r2SCAN meta-GGA predicts that rhombohedral Ba5La3S8 (space group R-3m) has an a-axis lattice constant of 8.713 Å and a lattice constant c of 21.65 Å.

r2SCAN meta-GGA gives monoclinic KRb2Ag3O6 (space group P2/m) a ΔHf of -0.79 eV/atom.

HISS predicts that monoclinic Hf2Nb2S5Te3 (space group Pm) has an average DOS within approximately ±0.4 eV of the Fermi level of 0.377 states/eV per atom.

optB88-vdW gives tetragonal Nb2Au12ZnNi (space group I4/mmm) an average DOS within approximately ±0.4 eV of the Fermi level of 0.993 states/eV per atom.

MACE-MPA-0 (machine-learned potential) predicts that orthorhombic TaCo2 (space group Cmcm) has a mean atomic volume of 12.8 A^3/atom. Experimentally, TaCo2 (Fd-3m) has a volume of 12.59 Å³/atom (diffraction).

GW (G₀W₀@r2SCAN) gives Mg2C (space group Fm-3m) a calculated bandgap energy of 1.32 eV.

HSE06 hybrid DFT predicts that the (11-20) surface of InB2P2As (space group P3m1) (5.2 Å film) has an IP of 4.75 eV.

r2SCAN+D3(BJ) predicts that a freestanding sheet of orthorhombic bismuth(III) telluride (Bi2Te3) (space group Pnma) (2 layers) has a hole effective mass (harmonic mean over directions) of 0.699 m_0.